DFT results

We ran HSE12s on ZrVCu2Sn4 (space group P4mm) and found that its volume is 18.8 A^3/atom.

When CGe₄Sn (space group Cm) is calculated with DFT (PBEsol), the volume is 20.2 A^3/atom.

We ran r2SCAN meta-GGA on MnPdS2 (space group R-3m) (remark: doubtful: it relaxed to a cell whose proportions differ from the given one's by over 8%) and found that its volume is 17.7 A^3/atom.

When ThSi2-type barium digermanide (space group I4₁/amd) is calculated with r2SCAN meta-GGA, the volume is 28.2 A^3/atom. In the lab, it shows a volume of 27.76 Å³/atom (diffraction).

When C₆H₈N₁₀O₁₀ (space group P-1) is calculated with rVV10, the volume is 10.0 A^3/atom. In experiments on it, the volume is 10.11 Å³/atom (173 K, diffraction).

We ran r2SCAN meta-GGA on Ca₂CoNi₃ (space group C2/m) ([010] axis strained uniaxially by +1.2%) and found that its volume is 15.5 A^3/atom.

When SnGe2C (space group P3m1) is calculated with r2SCAN+rVV10, the volume is 20.9 A^3/atom.

When F₆InSb (space group R-3) is calculated with SevenNet-0 (machine-learned potential) (remark: doubtful: it relaxed to a cell whose proportions differ from the given one's by over 8%), the volume is 18.7 A^3/atom.

When Li3AsSe4 (space group P-43m) is calculated with DFT-LDA, the volume is 22.3 A^3/atom.

When MoN₂Ta₃ (space group P3m1) ((0001) biaxial strain, ε = -3%) is calculated with PET-MAD-S 1.6 (machine-learned potential), the volume is 12.7 A^3/atom.

When LiMnC2O6 (space group R-3) is calculated with PET-OMat-S (machine-learned potential), the volume is 9.8 A^3/atom.

We ran r2SCAN meta-GGA on Ge₄Si₇Sn (space group P3m1) and found that its volume is 22.0 A^3/atom.

We ran PET-OMAD-S (machine-learned potential) on Mg₃Ti₅ (space group Cmmm) and found that its volume is 17.8 A^3/atom.

When α-molybdenum monoboride ([001] axis strained uniaxially by -3%) is calculated with r2SCAN meta-GGA, the volume is 10.1 A^3/atom. In experiments on unstrained MoB (I41/amd), the volume is 10.23 Å³/atom (diffraction).

When C17H13F3O5S (space group P-1) (at 2 GPa) is calculated with rVV10, the volume is 9.1 A^3/atom. As measured, C17H13F3O5S (P-1) at ambient pressure has a volume of 10.85 Å³/atom (273 K, diffraction).

We ran rev-vdW-DF2 on Cl₆CsNiRh (space group P-31m) and found that its volume is 28.3 A^3/atom.

We ran PET-OMAD-S (machine-learned potential) on CdGe₅Se₄Te₂ (space group Pmm2) and found that its volume is 23.2 A^3/atom.

When Ti3ZnIn2 (space group P4/mmm) is calculated with SG4, the volume is 17.3 A^3/atom.

When GaSb₂Se (space group R3m) is calculated with r2SCAN meta-GGA (remark: doubtful: it relaxed to a cell whose proportions differ from the given one's by over 8%), the volume is 27.8 A^3/atom.

When Ag₂NbTa₃W₂ (space group Pmm2) (pressure: 6 GPa) is calculated with HSE06 hybrid DFT, the volume is 16.8 A^3/atom.

We ran DFT (PBEsol) on Bi₂Cu₃K₂Rb (space group R-3m) and found that its volume is 28.9 A^3/atom.

We ran r2SCAN meta-GGA on cadmium oxide (space group P6₃mc) (pressure: 8 GPa) and found that its volume is 15.4 A^3/atom. In experiments on CdO (Fm-3m) at ambient pressure, the volume is 12.95 Å³/atom (diffraction).

When KLaNbO₆Ti (space group F-43m) is calculated with r2SCAN meta-GGA, the volume is 12.5 A^3/atom.

When AgBiCuF₈ (space group Cm) ([100] axis strained uniaxially by -1.5%) is calculated with r2SCAN meta-GGA, the volume is 14.5 A^3/atom.

When Cd₂S₂SeZn (space group Cmc2₁) is calculated with DFT (PBEsol), the volume is 23.9 A^3/atom.

When BiSSn (space group C2/m) is calculated with rev-vdW-DF2, the volume is 30.1 A^3/atom.

We ran HSE06 hybrid DFT on Na₂Nb₂SSe₃ (space group P3m1) and found that its volume is 19.5 A^3/atom.

We ran HSE06 hybrid DFT on Ag₃C₆KN₆Zn (space group P312) and found that its volume is 20.2 A^3/atom.

We ran r2SCAN meta-GGA on W₂Zr₃ (space group I4/mmm) ([001] axis strained uniaxially by +1.6%) and found that its volume is 19.9 A^3/atom.

We ran r2SCAN meta-GGA on AgPd₃ (space group Cmmm) and found that its volume is 15.5 A^3/atom.

When Bi2RuTiO6 (space group R-3m) (at 4.5 GPa) is calculated with MACE-MPA-0+D3(BJ) (machine-learned potential), the volume is 12.4 A^3/atom.

When AsGaIn₅Sb₅ (space group P3m1) is calculated with DFT (PBEsol), the volume is 32.6 A^3/atom.